{"compound": "orthorhombic InCs2As", "space_group": "Amm2", "method": "SCAN+rVV10", "theoretical band gap [eV]": 0.36}
{"compound": "orthorhombic ordered Mg0.25Zn0.75O", "space_group": "Cmmm", "system": "under uniaxial strain of -3.6% in the [100] direction", "experimental value": "Mg0.25Zn0.75O (alloy, wurtzite, P63mc): band gap 3.8 eV (film, 300 K, optical absorption)", "method": "HSE06 hybrid DFT", "theoretical band gap [eV]": 3.15}
{"compound": "GaGe3C3N", "space_group": "Pm", "system": "on the lattice of GaSi3C3N", "method": "DFT-LDA", "theoretical band gap [eV]": 2.31}
{"compound": "La4Sc", "space_group": "R-3m", "system": "at 1.5 GPa", "method": "HSE06 hybrid DFT", "theoretical band gap [eV]": 0.00}
{"compound": "ZnO", "space_group": "I4cm", "experimental value": "ZnO (phase not stated): band gap 3.2 eV (probably optical gap)", "method": "DFT (PBEsol)", "theoretical band gap [eV]": 0.94}
{"compound": "trigonal Zn3Hg3SeTe5", "space_group": "P3m1", "method": "HSE06 hybrid DFT", "theoretical band gap [eV]": 0.43}
{"compound": "tetragonal Al2CoTi2", "space_group": "I4mm", "method": "HSE06 hybrid DFT", "theoretical band gap [eV]": 0.00}
{"compound": "cubic AuYSr2O6", "space_group": "Fm-3m", "method": "optPBE-vdW", "theoretical band gap [eV]": 1.79}
{"compound": "cubic NbCuF6", "space_group": "Fm-3m", "method": "DFT (PBEsol)", "theoretical band gap [eV]": 0.61}
{"compound": "cubic CuNiMg2", "space_group": "Fm-3m", "method": "HSE12", "theoretical band gap [eV]": 0.00}
{"compound": "monoclinic Bi2MgF8", "space_group": "C2/m", "method": "RS-DDH+SOC", "theoretical band gap [eV]": 7.00}
{"compound": "orthorhombic TaAu3Se2Te2", "space_group": "Cmm2", "method": "DFT-LDA", "theoretical band gap [eV]": 0.59}
{"compound": "tetragonal RbCsH2Br4", "space_group": "I422", "method": "HSE06 hybrid DFT", "theoretical band gap [eV]": 5.56}
{"compound": "rhombohedral ordered AlP0.75As0.25", "space_group": "R3m", "system": "external pressure of 8 GPa", "method": "rMGGAC", "theoretical band gap [eV]": 1.85}
{"compound": "cubic AlMgAu6", "space_group": "Fm-3m", "method": "HISS+SOC", "theoretical band gap [eV]": 0.00}
{"compound": "Sc3Ga4Si2", "space_group": "P-62m", "method": "HSE06 hybrid DFT", "theoretical band gap [eV]": 0.00}